Computed values

Formula	Space group	System	Method	Remark	Result	measured
L10 CoPt	P4/mmm	Mn substituting for Co, 25% Mn	mBEEF	-	density of states within about 0.4 eV of the Fermi level 0.668 states/eV per atom; spin polarisation near the Fermi level -29.62 %; net spin moment of the cell 11.14 μB; largest spin moment on one atom 3.795 μB	-
Y₄CoIrPd	P2/m, no. 10	-	DFT (LDA)	-	density of states within about 0.4 eV of the Fermi level 0.606 states/eV per atom	-
SnTe2	Pa-3	(110) surface, 10.6 Å film	hybrid DFT (HSE06)	-	theoretical band gap 0.90 eV	-
Fe₂CoPt₃	P4/mmm, no. 123	Ni_Co, 12.5% Ni	DFT-PBEsol	-	density of states within about 0.4 eV of the Fermi level 0.929 states/eV per atom; spin polarisation near the Fermi level -41.61 %; net spin moment of the cell 69.38 μB; largest spin moment on one atom 2.941 μB	-
La₇NdRh₂Ag₆	Fmm2, no. 42	-	LDA+U	-	density of states within about 0.4 eV of the Fermi level 0.909 states/eV per atom; spin polarisation near the Fermi level 4.73 %; largest spin moment on one atom 3.687 μB	-
Sc₁₁Ti₂Cu₁₃O₂₆	P1, no. 1	far pair	r2SCAN0	-	theoretical gap between filled and empty levels 3.556 eV; net spin moment of the cell 2 μB; largest spin moment on one atom 0.789 μB	-
Cs₂PdH₄	P4₂/mnm, no. 136	(100) surface plane, 6.1 Å film	DFT-PBEsol	-	theoretical smallest direct gap 3.030 eV	-
CsLiPbSe₂	-	film with its surfaces parallel to the (001) planes, about 10 Å thick (on the ordered crystal's own axes), with Rb for the outermost Cs	DFT-PBEsol	-	ionization potential 3.94 eV	-
Au4InSi	P-1	neutral Au vacancy (site 4 of 4), 36-atom cell	DFT-PBEsol	-	density of states within about 0.4 eV of the Fermi level 0.322 states/eV per atom	-
Cd2Zn3S3Se2	Cm	neutral S vacancy (next to 1 Cd and 3 Zn), 30-atom cell, from the pure elements	r2SCAN+rVV10	doubtful: it includes the strain energy of another functional's geometry	defect formation energy 3.68 eV	-
HfSiO₄	I4₁md, no. 109	-	HSE06@PBE	-	theoretical band gap 5.29 eV	HfSiO4 (amorphous): band gap = 6.0 eV
KHBr2	P63/mmc	(11-20) surface, 7.7 Å film	DFT-PBEsol	-	surface energy 0.11 J/m²	-
ScIn₃Al₄N₈	P3m1, no. 156	Ge_In (site 3 of 3), 1 in 9	MS-B86bl	doubtful: it includes the strain energy of another functional's geometry	substitution energy -0.72 eV	-
AlB2-type BaGa₂	-	-	OFR2	-	density of states within about 0.4 eV of the Fermi level 0.563 states/eV per atom	-
SrZn3	C2/m	-	hybrid DFT (HSE06)	-	theoretical band gap 0.00 eV	-
Mg₂Pt₉Ni	P4/mmm, no. 123	Zn_Mg, 1 in 8	DFT (r2SCAN)	-	lattice constant a 3.897 Å; lattice constant c 11.72 Å; mean distance from the doped site to its 12 nearest neighbours 2.758 Å; change in volume per atom 0.112 %	-
CuAuSn	F-43m	(110) surface, 6.4 Å film	r2SCAN+SOC	-	work function 4.53 eV	-
FeAgCuO₄	C2/c, no. 15	-	v2-sregTM	-	density of states within about 0.4 eV of the Fermi level 0.402 states/eV per atom; spin polarisation near the Fermi level -63.60 %; largest spin moment on one atom 1.921 μB	-
orthorhombic Ba₂SiO₄	Pnma, no. 62	Sb_Si, 1 in 4	DFT (r2SCAN)	-	substitution energy 7.04 eV	-
CdO	P6₃/m, no. 176	-	DFT-PBEsol	-	volume 19.4 Å³ per atom	CdO (Fm-3m): volume = 12.95 Å³/atom (diffraction)
Ba₄FeBi₃O₁₂	Im-3m, no. 229	V_O⁰ (next to 2 Bi), 40-atom cell	DFT (r2SCAN)	-	density of states within about 0.4 eV of the Fermi level 0.083 states/eV per atom; largest spin moment on one atom 3.773 μB	-
Y₂PTe	R-3m, no. 166	V_P⁰, 28-atom cell	DFT (LDA)	-	density of states within about 0.4 eV of the Fermi level 0.397 states/eV per atom	-
FeSi2	P4/mmm	Ru substituting for Si, 1 in 16	DFT (r2SCAN)	-	lattice constant a 2.673 Å; lattice constant c 5.187 Å; change in volume per atom 1.002 %	-
hexagonal Ti₃Sn	-	Ga_Sn, 1 in 6	DFT (r2SCAN)	-	lattice constant a 5.860 Å; lattice constant c 4.731 Å; mean distance from the doped site to its 12 nearest neighbours 2.870 Å; change in volume per atom -1.512 %	-